Simulation summary

KLi₂BN₂ in I4/mmm, #139 | DFT (PBEsol) | volume: 11 Å³ per atom
Sr₃SeTe₂ in Immm, #71 | r2SCAN meta-GGA | density: 4.668 g/cm³ | mean distance to the nearest neighbour: 3.236 Å | lattice constant a: 4.627 Å | lattice constant b: 6.584 Å | lattice constant c: 13.94 Å | mean distance from the Sr site to its 6 nearest neighbours: 3.285 Å
Ba₂PSbO₆ in Fm3̄m, #225 | r2SCAN meta-GGA | mean electron effective mass: 0.39 electron masses
Al₅AgSe₈ in F4̄3m, #216 | SCAN+rVV10 | mean electron effective mass: 0.14 electron masses
PbMg₃Se₂Te₂ in Amm2, #38 | PET-MAD-S 1.6 (machine-learned potential) | shear modulus (Hill average): 14.97 GPa | Young's modulus (Hill average): 39.37 GPa | Poisson's ratio (Hill average): 0.315 | longitudinal speed of sound in a polycrystal: 3.476 km/s | transverse speed of sound in a polycrystal: 1.807 km/s | elastic Debye temperature: 190.8 K
MnPtCu₂ in I4/mmm, #139 | HSE06 hybrid DFT | formation energy: -0.4 eV per atom
K₂Mg₃GeP₄ in C222, #21 | HSE06 hybrid DFT | theoretical band gap: 1.6 eV
HfRhCo₄ in F4̄3m, #216 | PBEsol+DMFT | largest lasting moment of a d shell in the paramagnet: 0.683 μB | largest instantaneous moment of a d shell: 1.568 μB | mass enhancement of the quasiparticles: 1.967
BeZnHgTe₃ in Cc, #9 | HSE06 hybrid DFT | lowest optical phonon at the zone centre (negative if imaginary): 34.33 cm⁻¹
NbWRuC in P6̄m2, #187 | SevenNet-l3i5 (machine-learned potential) (remark: without LO-TO splitting) | highest zone-center phonon frequency: 527 cm⁻¹
wurtzite CdTe, +1.5% shear strain between [11-20] and [1-100] | mBEEF | energy relative to the unstrained cell: 0.193 meV/atom | shear stress: 0.226 GPa
HgAl₂ in Fm3̄m, #225, on the lattice of AuAl2 | HSE12+SOC (remark: without LO-TO splitting) | highest zone-center phonon frequency: 292 cm⁻¹
Ba2AuSb in P4/mmm | DFT (PBEsol) | bulk modulus: 36 GPa
AlHI in Immm | DFT (PBEsol) (remark: without LO-TO splitting) | highest zone-center phonon frequency: 3952 cm⁻¹
Sr₂Co₃O₅ in Immm, #71 | PBEsol+SOC | net magnetic moment: 0.7 μB per atom
WInO₄ in Cmmm, #65, +3% biaxial strain in the (001) plane | r2SCAN meta-GGA | lowest optical phonon at the zone centre (negative if imaginary): 104.3 cm⁻¹
Zr₂CS MAX phase in P6₃/mmc, #194, -3% biaxial strain in the (10-10) plane | r2SCAN meta-GGA | lattice constant c: 11.83 Å | density: 6.306 g/cm³ | mean distance to the nearest neighbour: 2.376 Å | shortest distance from Zr to its first shell of neighbours: 2.288 Å | longest distance from Zr to its first shell of neighbours: 2.344 Å | strain normal to the (10-10) plane: 2.175 % [measured: unstrained Zr2CS (P63/mmc): density 6.2 g/cm³; unstrained Zr2CS (hexagonal, P63/mmc): a = 3.39, c = 12.1 Å]
Hf₂Mo in Cmcm, #63, +2% uniaxial strain along [010] | HSE12 | density of states within about 0.2 eV of the Fermi level: 0.708 states/eV per atom | energy relative to the unstrained cell: 4.316 meV/atom | uniaxial stress, positive in tension: 3.494 GPa
ordered Mg₀.₈Zn₀.₂O in R3̄m, #166 | BLYP (remark: doubtful: it includes the strain energy of another functional's geometry) | formation energy: -2.5 eV per atom
Nb₃Zn in Pm3̄n, #223 | PET-OMat-S (machine-learned potential) | formation energy: 0.0 eV per atom
VW₃CN₃ in P3m1, #156 | DFT (PBEsol) | lowest optical phonon at the zone centre (negative if imaginary): 92.70 cm⁻¹ | resistivity from phonons at 300 K (in the basal plane): 39.75 μΩ cm | resistivity from phonons at 300 K (along c): 34.31 μΩ cm | electron-phonon coupling constant λ: 0.938 | electrons' mean free path at 300 K: 3.298 nm
BiInO3 in Pna21 | HSE06 hybrid DFT | lattice constant a: 5.939 Å | lattice constant b: 5.609 Å | lattice constant c: 8.510 Å | density: 8.711 g/cm³ | mean distance to the nearest neighbour: 2.143 Å | shortest distance from Bi to its first shell of neighbours: 2.152 Å [measured: a = 5.955, b = 5.602, c = 8.386 Å (diffraction, on the paper's own axes)]
Pb2MgSnTe4 in R3m, -1% biaxial strain in the (11-20) plane | HSE06 hybrid DFT (remark: without LO-TO splitting) | highest zone-center phonon frequency: 204 cm⁻¹
ScRhNiCu in F4̄3m, #216 | DFT (PBEsol) (remark: doubtful: the average over energy may be far from the value at the Fermi level itself, and can even change the other way) | density of states within about 0.2 eV of the Fermi level: 0.642 states/eV per atom